GGA-PBE predicts that ordered SrZr0.5Hf0.5O3 (P4/mmm, tetragonal) (remark: doubtful) has an orientationally averaged effective hole mass (harmonic average) of 1.283 m₀.
GGA-PBE predicts that Ti2HgC2 (P4mm) (+1.5% uniaxial strain along [110]) has a volume per atom of 17.4 Å³/atom.
PBE+U predicts that Mn3K2RbF9 (P6_3/mmc, hexagonal) has a heat of formation of -3.01 eV/atom.
GGA-PBEsol gives NbSc2SrO6 (R32, rhombohedral) (external pressure of 4.5 GPa) a volume change of -3.415 %.
r2SCAN meta-GGA predicts that Ge (germanium) (I4/mmm, tetragonal) has a volume per atom of 18.7 Å³/atom. As measured, Ge (Fd-3m) has a volume of 22.64 Å³/atom (298 K, diffraction).
PBE+D3(BJ) gives B2NP (P-6m2, hexagonal) (external pressure of 4 GPa) a volume per atom of 11.8 Å³/atom.
DFT-LDA predicts that NiAs-type CuSn (under uniaxial strain of -4.5% in the [0001] direction) has a volume per atom of 17.3 Å³/atom. Experiment gives unstrained CuSn (P63/mmc) a volume of 19.33 Å³/atom (diffraction).
PBE+D3(BJ) predicts that ReMo2TaS8 (P3m1, trigonal) has an electronic density of states near the Fermi level (within about 0.4 eV) of 0.368 states/eV per atom, a DOS spin polarization near E_F of 9.92 % and a highest spin moment of any atom of 0.355 μ_B.
GW (G₀W₀@LDA) predicts that zinc-blende ZnS (F-43m) (-2% biaxial strain in the (111) plane) has a calculated direct band gap of 3.206 eV. When unstrained ZnS (zincblende, F-43m) is measured, the band gap is 3.7 eV (300 K).
rSCAN gives Bi2DyO4Cl (P4/mmm, tetragonal) (remark: doubtful: it includes the strain energy of another functional's geometry) a heat of formation of -2.24 eV/atom.
GGA-PBEsol predicts that ordered In0.5Sc0.5N (P3m1, trigonal) (external pressure of 12 GPa) has a lattice parameter a of 3.645 Å, a unit-cell parameter c of 4.537 Å, a ρ_calc of 5.972 g/cm^3, a mean NN distance of 2.105 Å, a distance from nitrogen to the closest atom in its first coordination shell of 2.105 Å and a longest N–neighbour distance in the first coordination sphere of 2.268 Å.
MACE-MPA-0 (machine-learned potential) predicts that AuNbSr2O6 (Fm-3m, cubic) has a heat of formation of -2.17 eV/atom.